Computed values

| crystal | symmetry | theory | volume [Å³ per atom] | expt. |
|---|---|---|---|---|
| Zn16AgHf2 | R3m, rhombohedral | r²SCAN | 14.7 | - |
| AgPd12Y3 | P4/mmm, tetragonal | r²SCAN | 16.8 | - |
| Rb3Fr5H8 | R-3m, rhombohedral | r²SCAN+rVV10 | 30.4 | - |
| Ba3LaTi2O9 | P-3m1 | r²SCAN | 15.1 | - |
| La8FePd2 | C2/m | r²SCAN | 32.8 | - |
| CmHO | F-43m, cubic | r²SCAN | 13.6 | - |
| SrZnIn | P63/mmc | r²SCAN | 27.5 | - |
| Y3Ba2Se6 | C2/m, monoclinic | r²SCAN+rVV10 | 30.6 | - |
| C6H8N2OS | P21/c, monoclinic | r²SCAN+rVV10 | 9.9 | volume 10.33 Å³/atom (150 K, diffraction) |
| WNbTa14 | Cmmm, orthorhombic | r²SCAN | 17.9 | - |
| K2TeI2Cl4 | I4/m, tetragonal | r²SCAN+rVV10 | 32.9 | - |
| AcCeBa2Se4 | P2/m, monoclinic | r²SCAN+rVV10 | 32.1 | - |